compound & symmetry & theory & volume [Å^3/atom] & experimental value \\
\hline
sodium orthoplumbate & #2 & r²SCAN & 15 & - \\
NbRuB & #51 & r²SCAN & 12 & - \\
NaAlGe & P4/nmm & r²SCAN & 21 & volume = 21.46 Å³/atom (diffraction) \\
Ca2ErH3 & P3m1 & r²SCAN & 19 & - \\
KCu(OH)$_{2}$ & #14 & r2SCAN+rVV10 & 13 & - \\
Ga$_{2}$Al$_{3}$Ge$_{3}$Te$_{4}$ & #166 & r2SCAN+rVV10 & 28 & - \\
MgScAlO$_{4}$ & #10 & r2SCAN+rVV10 & 11 & - \\
KNaCa2H6 & Pmc21 & r²SCAN & 16 & - \\